DFT results

PdHgF₆ in R3̄ | SevenNet-l3i5+D3(BJ) (machine-learned potential) | modulus of rigidity (Hill average) 11.01 GPa | Hill Young's modulus E_H 29.77 GPa | C11 46.90 GPa | C12 21.93 GPa | C13 29.07 GPa | C33 50.35 GPa
Cu4TeSeS6 in P1 | HSE | threshold energy for strong absorption (10 per micrometer) 2.013 eV | reflectance at 589 nm 37.87 % | refractive index at a wavelength of 589 nm 4.089 | optical extinction coefficient at a wavelength of 589 nm 0.654 | refractive index at a wavelength of 193 nm 2.410 | optical extinction coefficient at a wavelength of 193 nm 1.452
Na₂Al₂As₃ in P2₁/c, -1.2% biaxial strain in the (010) plane | HSE | theoretical E_gap 1.85 eV
InAlPSb in P3m1 | SevenNet-l3i5 (machine-learned potential) | ΔE_f -0.24 eV/atom
Ag₂CdCa₃Ga₂S₈ in P1, at 8 GPa | GGA-PBEsol | mean atomic volume 18.6 Å3/atom
Si₃N in Cmmm, at 1.5 GPa | r2SCAN+rVV10 | maximum first-shell bond length around nitrogen 1.113 Å | (V − V_0)/V_0 -16.90 %
Lu2Si2O7 in C2/m | HSE | lattice parameter a 6.763 Å | unit-cell parameter b 8.872 Å | lattice parameter c 4.732 Å | density 6.198 g/cm³ | mean nearest-neighbor separation 1.732 Å | β (conventional cell) 102.1 degrees [experiment: a = 6.762, b = 8.835, c = 4.711 Å (293 K, X-ray diffraction, on the paper's own axes), density = 6.23 g/cm³ (thortveitite type, monoclinic)]
O in I4/mmm, at 4 GPa, started as Fmmm | r2SCAN-L (remark: doubtful: the cell's symmetry or starting geometry may have kept it from a lower structure) | DOS within ~0.2 eV of E_F 0.379 states/eV per atom | mean Fermi velocity ⟨v_F⟩ 5.640 10⁵ m/s | relative enthalpy ΔH vs. the I4/mmm polymorph 0.000 meV atom⁻¹